Q: What does r2SCAN+U give for K2Mn3V2O9 in P-3m1 (remark: the magnetic order is undecided)?
A: The net magnetization is 0.31 μ_B/atom.

Task: estimate the r2SCAN+rVV10 result for Tl2Cd3Se4 in P42/mcm.
Answer: net magnetization 0.00 μ_B/atom

Task: estimate the HSE06 result for MgBeScF7 (magnesium beryllium scandium fluoride) in R3, rhombohedral.
Answer: computed E_gap 9.29 eV

Task: estimate the r2SCAN+rVV10 result for Tl2AgPTe4 in I-42m, tetragonal.
Answer: E_form -0.12 eV/atom

Q: What does DD-r2SCANH with spin-orbit coupling give for SrBiO2Br in Cmcm, orthorhombic?
A: The E_g^dir − E_g (DD-r2SCANH) is 0.17 eV.

Q: What does HSE06, on r2SCAN's cells give for K2ZnSi (potassium zinc silicide) in Cmcm, orthorhombic?
A: The dE_g/dP (HSE06) is -37.3 meV per GPa.

Q: What does HSEsol give for CaZn2As2 (calcium zinc arsenide) in P-3m1, trigonal?
A: The computed minimum vertical gap between the valence and conduction bands is 1.25 eV, the volumetric mass density is 5.21 g/cc and the formation energy ΔE_cp relative to the most competing phases is -100 meV atom⁻¹.
As measured, it has a density of 5.06 g/cm³ (CaAl2Si2 type, X-ray density, X-ray diffraction).

Q: What does r2SCAN+rVV10 give for Li2BeGeO4 in P21/c, monoclinic?
A: The E_form is -2.38 eV/atom.

Q: What does r²SCAN give for Pb2ReTcO6 in Imma?
A: The cell volume per atom is 14.1 Å^3/atom.

Task: estimate the r2SCAN+D4 result for SbAsCl3F5 in P21/m, monoclinic.
Answer: cell volume per atom 20.2 Å^3/atom

Task: estimate the r2SCAN+U result for MnCr2SbO8 in Imm2, orthorhombic.
Answer: maximum on-site magnetic moment 2.67 μB, J_s 0.00 T and min(E_non-FM) − E_FM -8 meV per magnetic atom

Q: What does r²SCAN give for the Li-Gd-Ag compound Li6GdAg3 in C2/m, monoclinic?
A: The cell volume per atom is 18.9 Å^3/atom.

Task: estimate the TASK result for YOF in I-4m2, tetragonal.
Answer: computed E_g^dir − E_g (TASK) 0.40 eV

Q: What does r²SCAN give for Na2Cu3MgO6 (sodium copper magnesium oxide) in P-1, triclinic?
A: The computed E_gap is 0.39 eV.

Task: estimate the r2SCAN+U result for Na4FeO2F3 in R-3m.
Answer: volumetric mass density 3.49 g/cc and formation energy ΔE_cp relative to the most competing phases 15 meV atom⁻¹

Q: What does HSE06 give for CaCO3 in P21/m, monoclinic?
A: The computed E_gap is 6.34 eV.

Task: estimate the PBE result for CuSe3Br in Pmna, orthorhombic.
Answer: net magnetization 0.00 μ_B/atom

Task: estimate the r²SCAN result for Zn2SiTe4 in I-4, tetragonal.
Answer: computed E_gap 1.32 eV

Task: estimate the r2SCAN with spin-orbit coupling result for TlGaTe2 (thallium gallium telluride) in I4/mcm, tetragonal.
Answer: r²SCAN spin-splitting energy ΔE at the VBM 0.000 meV, Rashba parameter at the VBM (r2SCAN) 0.00 eV Å, conduction-band-edge spin splitting calculated with r²SCAN 0.000 meV, α_R (CBM, r2SCAN) 0.00 eV Å and r2SCAN VBM valley splitting 0.000 meV

Q: What does PBE give for Rb3Cu8Se6 (rubidium copper selenide) in C2/m, monoclinic?
A: The computed E_gap is 0.00 eV.
As measured, it has a band gap of 0 eV (metallic, no gap).

Q: What does r²SCAN give for BaMnO3 (barium manganese oxide) in P-6m2, hexagonal?
A: The cell volume per atom is 12.9 Å^3/atom.
In the lab, BaMnO3 (P63/mmc) shows a volume of 13.03 Å³/atom (diffraction).

Q: What does r²SCAN give for KLa(CO3)2 in I-42d, tetragonal?
A: The cell volume per atom is 17.2 Å^3/atom.

Task: estimate the r²SCAN result for Be3Ti2N4 (beryllium titanium nitride) in P63/mmc, hexagonal.
Answer: rigidity modulus 186 GPa and elastic modulus 449 GPa

Task: estimate the r2SCAN+rVV10 result for GdBiI6 (gadolinium bismuth iodide) in R-3, rhombohedral.
Answer: net magnetization 0.88 μ_B/atom

Task: estimate the r2SCAN+rVV10 result for B2SeS2 in R32, rhombohedral.
Answer: E_form -0.34 eV/atom

Task: estimate the PBE result for Nb4C2Te3 in P-6m2, hexagonal.
Answer: volumetric mass density 7.20 g/cc, formation energy ΔE_cp relative to the most competing phases 72 meV atom⁻¹, atomisation energy per atom 6.13 eV/atom and N(E_F) 0.69 per eV per atom

Task: estimate the PBEsol+DMFT at 600 K with a fixed double counting result for Fe2CrSi in Fm-3m (double counting: fixed, kelvin: 600).
Answer: magnetic-ion character at the poorer band edge in DMFT, set to 0 if gapless or if a wide band determines the gap 0.0 %

Task: estimate the r²SCAN result for TlFeO3 (thallium iron oxide) in Pnma, orthorhombic.
Answer: B_0 181 GPa

Q: What does r²SCAN give for Cs4Na12Ba in P-6m2?
A: The net magnetization is 0.07 μ_B/atom.

Q: What does r2SCAN+rVV10 give for HgAu2S2 (mercury gold sulfide) in P21, monoclinic?
A: The E_form is -0.12 eV/atom.

Q: What does r2SCAN+rVV10 give for LaPtAu in P-62m?
A: The net magnetization is 0.00 μ_B/atom.

Task: estimate the r²SCAN result for the Li-Rh compound LiRh in P-6m2, hexagonal.
Answer: maximum on-site magnetic moment 0.36 μB, J_s 0.00 T, spin polarization ratio at the Fermi energy (absolute value) 0.0 % and min(E_non-FM) − E_FM -3 meV per magnetic atom